Computed values

Task: estimate the DFT (PBEsol) result for Pb₂Cs₂AsP (space group R3m) (2 + 2 superlattice).
Answer: electron effective mass 0.48 m_e

Task: estimate the r2SCAN meta-GGA result for InGaP2 (space group Cmmm) (3 + 3 superlattice) (remark: doubtful).
Answer: electron effective mass 0.31 m_e
In experiments on InGaP2 (alloy, F-43m), the electron mass is 0.092 m_e (film, optically detected cyclotron resonance).

Task: estimate the r2SCAN meta-GGA result for MgSiN₂ (space group Cm) (remark: doubtful).
Answer: electron effective mass 0.62 m_e

Q: What does rMS-RPBEl give for ZnRbAs (space group P6₃/mmc)?
A: The electron effective mass is 0.04 m_e.

Task: estimate the r2SCAN meta-GGA result for SrO₂ (space group C2/c).
Answer: electron effective mass 1.05 m_e

Task: estimate the vdW-DF-cx result for Ba₂Sr₂SbBiO (space group I4mm) (1 + 1 superlattice).
Answer: electron effective mass 0.17 m_e

Task: estimate the HSE06 hybrid DFT result for Al₂CuLiSe₂S₂ (space group P4̄) (2 + 2 superlattice).
Answer: electron effective mass 0.26 m_e

Task: estimate the DFT-LDA result for AlScN₂ (space group Pmc2₁).
Answer: electron effective mass 0.64 m_e

Task: estimate the DFT-LDA result for CdZnAs₄ (space group F222) (1 + 1 superlattice) (remark: doubtful).
Answer: electron effective mass 0.08 m_e

Task: estimate the r2SCAN meta-GGA result for Al₂YLaO₆ (space group P4/mmm) (1 + 1 superlattice).
Answer: electron effective mass 0.51 m_e

Task: estimate the r2SCAN meta-GGA result for AuKCl₄ (space group C2/c) (remark: doubtful).
Answer: electron effective mass 6.55 m_e

Q: What does r2SCAN meta-GGA give for BiNbO4 (space group Cmc21)?
A: The electron effective mass is 0.90 m_e.

Q: What does TASK give for InAlGa₂PAs₃ (space group Pm) (1 + 1 superlattice) (remark: doubtful)?
A: The electron effective mass is 0.17 m_e.

Task: estimate the DFT (PBEsol) result for MgGeSbAs (space group P4̄) (2 + 2 superlattice).
Answer: electron effective mass 0.05 m_e

Q: What does DFT (PBEsol) give for CsBrCl₂ (space group R3̄m)?
A: The electron effective mass is 0.89 m_e.

Q: What does MS-PBEl give for LaGaTeSe (space group Pm) (2 + 2 superlattice)?
A: The electron effective mass is 0.49 m_e.

Q: What does optPBE-vdW give for Ga₂TeS (space group P6₃mc)?
A: The electron effective mass is 0.19 m_e.

Task: estimate the r2SCAN meta-GGA result for LaYZn2As2O2 (space group P4mm) (1 + 1 superlattice).
Answer: electron effective mass 0.25 m_e

Q: What does HSE06 hybrid DFT give for Cu₃Cs₂RbP₂ (space group R3̄m) (remark: doubtful)?
A: The electron effective mass is 0.55 m_e.

Q: What does DFT (PBEsol) give for TaLiO₂ (space group P6₃/mmc) (remark: doubtful)?
A: The electron effective mass is 1.41 m_e.

Q: What does r2SCAN meta-GGA give for Pb3SnTe4 (space group C2/m) (remark: doubtful)?
A: The electron effective mass is 0.15 m_e.

Q: What does DFT (PBEsol) give for BiMgBaH (space group P4/nmm)?
A: The electron effective mass is 0.31 m_e.

Task: estimate the r2SCAN meta-GGA result for PtGeSe (space group P2₁3) (remark: doubtful: two programs disagree under PBEsol).
Answer: electron effective mass 0.26 m_e

Q: What does DFT (PBEsol) give for fergusonite NbLuO₄ (space group C2/c) (remark: doubtful)?
A: The electron effective mass is 1.54 m_e.